Simulation summary

Q: What does PET-OMat-S (machine-learned potential) give for Sr2Au3Sn in R-3m?
A: The wavenumber of the lowest-lying optical phonon at the Brillouin zone centre (negative if imaginary) is 17.50 cm⁻¹.

Task: estimate the PBEsol result for NaAlAsH in P6$_{3}$mc, No. 186 (uniaxially strained by -2% along [11$\bar{2}$0]).
Answer: volume 18.3 A^3/atom

Q: What does r2SCAN+rVV10 give for YCo$_{2}$NiB in P4/mmm, No. 123?
A: The E$_{form}$ is -0.26 eV/atom.

Task: estimate the MGGAC result for TiS3 in Cmcm (+1.5% biaxial strain in the (010) plane, other dimensions held).
Answer: calculated E$_{gap}$ 0.69 eV
In experiments on TiS3 (P21/m), the optical gap is 1.07 eV (at an unstated temperature, from the photocurrent's spectrum, on interconnected ribbons).

Q: What does HSE06 give for T′-La2CuO4 in I4/mmm (+3% biaxial strain in the (110) plane)?
A: The wavenumber of the lowest-lying optical phonon at the Brillouin zone centre (negative if imaginary) is 96.53 cm⁻¹.

Q: What does PBEsol give for Cs$_{4}$TlF$_{5}$ in I4, No. 79 (remark: without LO-TO splitting)?
A: The ω$_{max}$(Γ) is 211 cm⁻¹.

Task: estimate the r2SCAN+rVV10 result for Ti$_{3}$Te in P6$_{3}$/mmc, No. 194 (remark: doubtful: it includes the strain energy of another functional's geometry).
Answer: E$_{form}$ -0.32 eV/atom

Task: estimate the PET-OMAD-S+D3(BJ) (machine-learned potential) result for InGaSSe in P3m1, No. 156 (under biaxial strain of -0.75% in the (0001) plane).
Answer: volume 23.1 A^3/atom

Task: estimate the BLYP+D3(BJ) result for Al$_{3}$PAs$_{2}$ in Imm2, No. 44.
Answer: volume 22.1 A^3/atom

Task: estimate the MACE-MPA-0 (machine-learned potential) result for Ba$_{5}$In in P4/mmm, No. 123.
Answer: bulk modulus 13 GPa

Task: estimate the PBEsol result for TiZnGa$_{2}$ in P4/mmm, No. 123.
Answer: ρλ figure of merit for basal-plane transport 14.10 10⁻¹⁶ Ω m² and out-of-plane (c-axis) ρλ product 13.47 10⁻¹⁶ Ω m²

Q: What does PBEsol give for Ag5BrI4 in I4/mmm (+2% biaxial strain in the (110) plane)?
A: The orientationally averaged electronic relative permittivity ε$_{r}$,∞ is 7.744 and the long-wavelength index of refraction (isotropic average) is 2.783.

Q: What does LDA give for Rh$_{2}$ZnAl in P4/mmm, No. 123?
A: The electronic density of states near the Fermi level (within about 0.2 eV) is 0.262 states/eV per atom and the Fermi velocity averaged over the Fermi surface is 7.536 10⁵ m/s.

Q: What does r²SCAN give for AgCu in Pm$\bar{3}$m, No. 221?
A: The volume is 14.4 A^3/atom.

Q: What does TPSS give for Y$_{2}$ZrN$_{3}$ in I4/mmm, No. 139 (remark: doubtful: it includes the strain energy of another functional's geometry)?
A: The E$_{form}$ is -1.84 eV/atom.

Task: estimate the PBEsol+D3(BJ) result for GeF4 in I-43m (at 3 GPa).
Answer: volume 13.1 A^3/atom
In experiments on GeF4 (I-43m) at ambient pressure, the volume is 16.50 Å³/atom (diffraction).

Task: estimate the PBEsol result for Al4PAs2Sb in R3m.
Answer: electron effective mass m* 0.33 mₑ

Task: estimate the r²SCAN result for ScIr$_{2}$Ga in Fm$\bar{3}$m, No. 225 (+2% biaxial strain in (110), no Poisson relaxation).
Answer: wavenumber of the lowest-lying optical phonon at the Brillouin zone centre (negative if imaginary) 139.8 cm⁻¹

Task: estimate the PBEsol result for magnesium carbodiimide in R$\bar{3}$m, No. 166 (under +2.25% shear between [11$\bar{2}$0] and [1$\bar{1}$00]).
Answer: static dielectric constant κ 8.5

Q: What does r2SCAN+SOC give for ScZr$_{4}$NbSi$_{4}$ in P4/m, No. 83?
A: The electronic density of states near the Fermi level (within about 0.2 eV) is 0.723 states/eV per atom.

Q: What does PBEsol give for AsTe$_{3}$ in P4/mmm, No. 123?
A: The volume is 28.3 A^3/atom.

Task: estimate the r²SCAN result for BaMgPH in P6$_{3}$mc, No. 186.
Answer: static dielectric constant κ 12.0

Task: estimate the HSE06 result for LaGa$_{2}$Cu$_{3}$O$_{6}$ in C2/m, No. 12.
Answer: E$_{form}$ -1.70 eV/atom

Task: estimate the PBEsol result for CdHg$_{2}$Zn$_{2}$Te$_{5}$ in I$\bar{4}$m2, No. 119 (remark: doubtful: the gap is so narrow that the bands may be inverted).
Answer: hole eff. mass (directional harmonic avg.) 0.062 mₑ

Q: What does HISS give for K$_{2}$GeSnBi$_{2}$ in P3m1, No. 156 (remark: without LO-TO splitting)?
A: The ω$_{max}$(Γ) is 194 cm⁻¹.

Task: estimate the r2SCAN+rVV10 result for Hf2SSe2Te in P3m1 (remark: doubtful: it includes the strain energy of another functional's geometry).
Answer: E$_{form}$ -1.48 eV/atom

Q: What does PBEsol give for Ta$_{2}$Nb in I4/mmm, No. 139 (remark: without LO-TO splitting)?
A: The ω$_{max}$(Γ) is 180 cm⁻¹.

Task: estimate the r2SCAN+D3(BJ) result for TeSe$_{2}$ in C2, No. 5 (under biaxial strain of -1.5% in the (010) plane).
Answer: volume 28.5 A^3/atom

Q: What does r²SCAN give for InB$_{4}$N$_{5}$ in Imm2, No. 44?
A: The volume is 7.3 A^3/atom.

Task: estimate the vdW-DF3-opt2 result for NbVN in P4/nmm, No. 129.
Answer: E$_{form}$ -1.02 eV/atom

Task: estimate the PBEsol result for Ga$_{7}$P$_{6}$Sb in R3m, No. 160.
Answer: volume 21.2 A^3/atom

Q: What does HSE06 give for YTa$_{2}$Ni$_{2}$ in I4/mmm, No. 139?
A: The calculated E$_{gap}$ is 0.00 eV.